DFT results

scheelite-type RbReO4 (001) surface, slab thickness = 9.7 Å by DFT-PBEsol => valence band maximum below the vacuum level 7.57 eV
Co5Ge3 in P63/mcm, (10-11) surface, 3.7 Å film by DFT-HSE06 => DOS within ~0.2 eV of E_F 0.213 states/eV per atom, spin polarization near the Fermi level 47.20 %, maximum atom-resolved spin moment 2.065 μ_B
PdCuAg6 in Fmmm, orthorhombic by EAM (force field) => V/N 16.2 Å³ per atom
YPd7Si2 (100) surface in I4/mmm, tetragonal, slab thickness = 4.0 Å by HSE12 => calculated E_g 0.00 eV
AuCu2InSn4 (11-20) surface in P-3m1, trigonal, slab thickness = 10.8 Å by DFT-r2SCAN => calculated E_g 0.00 eV
EuGa4 in I4/mmm by DFT-r2SCAN => magnetization M 1.38 μB/atom; vs experiment: saturation moment per atom = 1.4 μB (BaAl4-type tetragonal, single crystal, in a saturating field, 2 K, isothermal magnetisation)
In4Ga2AlAs7 in Cm, monoclinic, neutral Ga self-interstitial, 42-atom host supercell by mBEEF => calculated largest energy gap near the Fermi level 0.374 eV, calculated occupied-unoccupied gap 0.000 eV
BeCu2SnTe4 in I-4, tetragonal, S replacing Te, on 1 of 16 sublattice sites by evGW0@r²SCAN => calculated largest energy gap near the Fermi level 0.480 eV, calculated occupied-unoccupied gap 0.480 eV